Computed values

formula, symmetry, system, observed, method, remark, maximum local spin moment [Bohr magnetons]
MoNCl3, P-1, "neutral Cl vacancy (site 4 of 6), 40-atom cell", -, B3LYP, doubtful: the result may have an error that comes from the set-up or the analysis, 0.356
triclinic CuWO4, P-1, -, ordered moment 0.67 μB (for Cu), BLYP, not the ground state, 0.001